Calculated properties

At the r2SCAN level, intermetallic Ag10InSn in C2/m, monoclinic (+3% (001) biaxial strain, out-of-plane dimension fixed) (remark: without LO-TO splitting) shows a highest zone-center phonon frequency of 135 cm⁻¹.

According to PBEsol, NiAs-type IrSb (+3.6% strain applied along the [1-100] axis) (remark: without LO-TO splitting) has a highest zone-center phonon frequency of 183 cm⁻¹.

According to PET-OMat-S (machine-learned potential), intermetallic RuGa2 in Fddd, orthorhombic (remark: without LO-TO splitting) has a highest zone-center phonon frequency of 276 cm⁻¹.

At the WC level, strontium orthosilicate (Sr2SiO4) in I4/mmm, tetragonal (remark: without LO-TO splitting) shows a highest zone-center phonon frequency of 611 cm⁻¹.

At the r2SCAN level, intermetallic WCuNi2 in I-4m2, tetragonal (remark: without LO-TO splitting) shows a highest zone-center phonon frequency of 262 cm⁻¹.

According to PBEsol, titanium niobium aluminum nitride (Ti3NbAl2N2) in P3m1, trigonal (remark: without LO-TO splitting) has a highest zone-center phonon frequency of 608 cm⁻¹.

According to HSE06+D3(BJ), mercury phosphide (HgP2) in P63/mmc, hexagonal (4 GPa) (remark: without LO-TO splitting) has a highest zone-center phonon frequency of 551 cm⁻¹.

According to Stillinger-Weber (force field), cadmium mercury zinc selenide (CdHg2Zn2Se5) in R3m, rhombohedral ((0001)-plane biaxial strain: +2.4%) (remark: without LO-TO splitting) has a highest zone-center phonon frequency of 308 cm⁻¹.

At the PET-MAD-S 1.6 (machine-learned potential) level, tin zinc sulfide (SnZnS2) in P-3m1, trigonal (remark: without LO-TO splitting) shows a highest zone-center phonon frequency of 250 cm⁻¹.

According to B1WC, rubidium sodium rhodium fluoride (Rb2NaRhF6) in Fm-3m, cubic (remark: without LO-TO splitting) has a highest zone-center phonon frequency of 562 cm⁻¹.

At the GFN1-xTB (tight binding) level, InGa2P2As in I-4m2 (at 1.5 GPa) (remark: without LO-TO splitting) shows a highest zone-center phonon frequency of 348 cm⁻¹.

At the PBEsol level, intermetallic MgHfRuPt in F-43m, cubic (remark: without LO-TO splitting) shows a highest zone-center phonon frequency of 302 cm⁻¹.

As measured, NaInS2 (rhombohedral layered, R-3m) has a highest zone-centre phonon of 293 cm⁻¹ (film, 300 K, Raman). According to PBEsol, NaInS2 in R3m (remark: without LO-TO splitting) has a highest zone-center phonon frequency of 285 cm⁻¹.

At the PBEsol level, Nb2GaC MAX phase in P63/mmc (remark: without LO-TO splitting) shows a highest zone-center phonon frequency of 657 cm⁻¹.

At the MACE-MPA-0+D3(BJ) (machine-learned potential) level, calcium lutetium oxide (Ca3Lu4O9) in R32, rhombohedral (remark: without LO-TO splitting) shows a highest zone-center phonon frequency of 659 cm⁻¹.

According to PBEsol, francium potassium bromide (FrK3Br4) in Cmmm, orthorhombic (in the FrK3Cl4 lattice) (remark: without LO-TO splitting) has a highest zone-center phonon frequency of 168 cm⁻¹.